Calculated properties

Within r2SCAN, NaZnInF<sub>4</sub> (P2<sub>1</sub>/m, No. 11) is found to have an atomic volume of 14.8 A^3/atom.
Within r2SCAN+rVV10, C<sub>9</sub>H<sub>20</sub>Br<sub>5</sub>N (I-4, No. 82) is found to have an atomic volume of 11.4 A^3/atom. When it is measured, the volume is 11.64 Å³/atom (123 K, diffraction).
Within r2SCAN, silver tetrafluoroaurate (I4/mcm, No. 140) is found to have an atomic volume of 14.7 A^3/atom. In the lab, AgAuF4 (I4/mcm) shows a volume of 15.12 Å³/atom (diffraction).
marcasite-type ruthenium diphosphide was studied in r2SCAN, where its atomic volume equals 14.6 A^3/atom. In experiments on it, the volume is 14.42 Å³/atom (diffraction).
Sc<sub>4</sub>C<sub>2</sub>Se (Cmcm, No. 63) was studied in r2SCAN, where its atomic volume equals 16.1 A^3/atom.
Within r2SCAN+rVV10, K2AcPuS4 (P2/m) is found to have an atomic volume of 28.8 A^3/atom.
Within r2SCAN+U, Li<sub>5</sub>Cr<sub>2</sub>V<sub>3</sub>O<sub>10</sub> (P-1, No. 2) is found to have an atomic volume of 8.8 A^3/atom.
Y<sub>5</sub>CuAl<sub>4</sub> (P4/mmm, No. 123) was studied in r2SCAN, where its atomic volume equals 22.9 A^3/atom.
La6Ru2PtCl3 (#12) was studied in r2SCAN+rVV10, where its atomic volume equals 27.8 A^3/atom.
KLiBaZnF<sub>6</sub> (F-43m, No. 216) was studied in r2SCAN, where its atomic volume equals 13.0 A^3/atom.
Within r2SCAN, Cu<sub>5</sub>In (Cmmm, No. 65) is found to have an atomic volume of 13.0 A^3/atom.
LaAgIn (P-62m, No. 189) was studied in r2SCAN, where its atomic volume equals 25.9 A^3/atom.
YScCu2Ga2 (P-3m1) was studied in r2SCAN, where its atomic volume equals 17.8 A^3/atom.
Within r2SCAN, Y<sub>2</sub>Co<sub>3</sub>Ga (P6<sub>3</sub>/mmc, No. 194) is found to have an atomic volume of 16.6 A^3/atom.
Sc<sub>14</sub>HfIn (P4/mmm, No. 123) was studied in r2SCAN, where its atomic volume equals 24.5 A^3/atom.
Mg<sub>4</sub>NiO<sub>4</sub>(OH)<sub>2</sub> (P-3m1, No. 164) was studied in r2SCAN+U+rVV10, where its atomic volume equals 8.7 A^3/atom.